orthorhombic PtRu₅CoNb₅ [Imm2, #44]; r2SCAN+rVV10; formation energy -0.27 eV per atom
VMoAlGe3 [Cm]; HSE06 (remark: doubtful: it includes the strain energy of another functional's geometry); formation energy -0.17 eV per atom
Ge4SiC5 [Cm]; PBEsol; formation energy 0.56 eV per atom
cubic HgAgF₃ [Pm3̄m, #221]; HSE06 (remark: doubtful: it includes the strain energy of another functional's geometry); formation energy -1.16 eV per atom
rhombohedral Al₃PtTi₂ [R3̄m, #166]; r2SCAN; formation energy -0.73 eV per atom
tetragonal GaAl₂N₂As [I4mm, #107]; PBEsol; formation energy -0.28 eV per atom
hexachlorobenzene (perchlorobenzene); r2SCAN+D3(BJ); formation energy -0.16 eV per atom [expt.: formation enthalpy -127.6 kJ/mol (298 K, quoted from CRC Handbook)]
BaMoH6 [R-3m]; PBEsol; formation energy 0.13 eV per atom